First-principles data

Tl₄As₃Bi [#215]
functional: PBEsol
remark: without LO-TO splitting
top optical phonon: 170 cm⁻¹

VWTaO6 [P42nm]
functional: PET-OMat-S (machine-learned potential)
remark: not the ground state
shear modulus (Hill average): 84.07 GPa
Young's modulus (Hill average): 217.1 GPa
elastic constant C11: 225.8 GPa
elastic constant C12: 141.8 GPa
elastic constant C13: 133.2 GPa
elastic constant C33: 304.9 GPa

Li₂AgPO₄ [#121]
functional: PBEsol+D3(BJ)
remark: doubtful
hole mass (harmonic mean over directions): 1.508 m_e

K₂NbF₄ [#139]
functional: HSE06
remark: doubtful: it relaxed to a cell whose proportions differ from the given one's by over 8%
lowest optical phonon at the zone centre (negative if imaginary): -134.3 cm⁻¹

BaCaCu₂Zn₂ [#164], fixed BaCaAg₂Zn₂ cell
functional: HSE06
remark: without LO-TO splitting
top optical phonon: 179 cm⁻¹

Ca2CdTeO6 [Fm-3m]
functional: r²SCAN0
calculated band gap: 4.67 eV
observed: Ca2CdTeO6 (P21/c): band gap 3.9 eV (powder, diffuse reflectance)

InB2N3 [P3m1]
functional: PBEsol
lowest optical phonon at the zone centre (negative if imaginary): 62.38 cm⁻¹

PtNi₄ [#87], -4.5% axial strain along [110] at fixed cross-section
functional: PBEsol+DMFT
largest lasting moment of a d shell in the paramagnet: 0.300 μB
largest instantaneous moment of a d shell: 1.045 μB
mass enhancement of the quasiparticles: 1.928

ZrNbSiC [P-6m2]
functional: HSE06
calculated band gap: 0.00 eV

SrCuBiF [#129]
functional: PBEsol
lowest optical phonon at the zone centre (negative if imaginary): 46.27 cm⁻¹

wurtzite ZnS
functional: r2SCAN
calculated band gap: 2.79 eV
observed: band gap 3.91 eV (2H, 2 K, gap at Gamma)

Zr₆InZn [#200]
functional: PBEsol
Poisson's ratio (Hill average): 0.264
longitudinal speed of sound in a polycrystal: 5.066 km/s
transverse speed of sound in a polycrystal: 2.870 km/s
elastic Debye temperature: 345.7 K